compound; symmetry; system; theory; remark; result; experiment
Cd5S4Se; R3m; +1.6% (10-10) biaxial strain; PBE+D3; -; CBM effective mass 0.10 m_0; -
IrCoNiSi6; I4mm; P = 6 GPa; DFT-PBE; -; V/N 13.4 Å3/atom; -
B2 CoHf; -; -; DFT-PBE; "not the ground state; doubtful"; magnetic moment 0.42 μB/atom; -
ScYAl2O6; P-3m1; -2% (0001) biaxial strain; DFT-PBE; -; ε⊥ (normal to the (0001) plane) 2.039 %; -
SrAg4PSb; R3m; -3% (0001) biaxial strain, out-of-plane dimension fixed; PET-OMat-S (machine-learned potential); -; "elastic strain energy 21.54 meV/atom; average of the two in-plane principal stresses (tension taken as positive) -5.616 GPa"; -
magnesium monosulfide; P6_3mc; -; DFT-PBEsol; -; V/N 22.5 Å3/atom; MgS (Fm-3m): volume 17.61 Å³/atom (diffraction)
Zr2GeSiO8; I-4; [100] axis strained uniaxially by +1.6%; rigid-ion Morse (force field); -; V/N 10.3 Å3/atom; -
LaHfNO2; Pmma; at 3 GPa; DFT-r2SCAN; -; V/N 13.8 Å3/atom; -
Co3RuGeSi3; R3; -; SevenNet-l3i5 (machine-learned potential); -; V/N 11.9 Å3/atom; -
Ti; P6/mmm; -0.8% biaxial strain in the (11-20) plane; DFT (LDA); -; "DOS within ~0.2 eV of EF 0.971 states/eV per atom; elastic strain energy 1.466 meV/atom; average of the two in-plane principal stresses (tension taken as positive) -1.872 GPa"; -
Mn3PtN; P-4m2; -; DFT-r2SCAN; -; magnetic moment 0.00 μB/atom; -
Sc3W3As2; Amm2; P = 2 GPa; DFT-r2SCAN; -; DOS within ~0.2 eV of EF 0.754 states/eV per atom; -
SnMgO2; P21/m; -; PBE+D3(BJ); -; average distance from the Mg site to its 4 nearest neighbors 2.010 Å; -
Cu3Au-type Pd3Sn; -; -; DFT-PBEsol; doubtful: differences from other cells or methods may come from unequal k-meshes, smearings or other settings; bulk modulus K 174 GPa; -
BaCdSb2; I4/mmm; -; DFT-PBE; -; E_form -0.62 eV atom⁻¹; -
TiMoCoAl; Pmmm; -3% (010) biaxial strain; DFT-PBE; -; "DOS within ~0.2 eV of EF 1.079 states/eV per atom; Fermi velocity averaged over the Fermi surface 2.899 10⁵ m/s; elastic strain energy 25.25 meV/atom; average of the two in-plane principal stresses (tension taken as positive) -9.630 GPa"; -